With DFT-PBEsol, we obtain for olivine-type Mg2GeSe4 a cell length a of 13.419 Å, a lattice constant b of 7.824 Å and a c lattice constant of 6.309 Å.

Calculations on marcasite chromium diantimonide with PBE+D3 (remark: D3 may have made this false) yield a cell length a of 5.958 Å, a lattice constant b of 6.807 Å and a c lattice constant of 3.264 Å. When it is measured, a = 6.028, b = 6.874, c = 3.272 Å (powder, on the paper's own axes).

With AM05, we obtain for CoP2 (space group P21/c) a cell length a of 5.460 Å, a lattice constant b of 5.473 Å, a c lattice constant of 5.543 Å and a ∠(a, c) of 114.65 deg. Experiment gives it a = 5.55, b = 5.54, c = 5.61 Å (powder, on the paper's own axes).

With RPBE, we obtain for chalcopyrite zinc tin phosphide (space group I-42d, no. 122) an atomic volume of 23.9 Å³ per atom.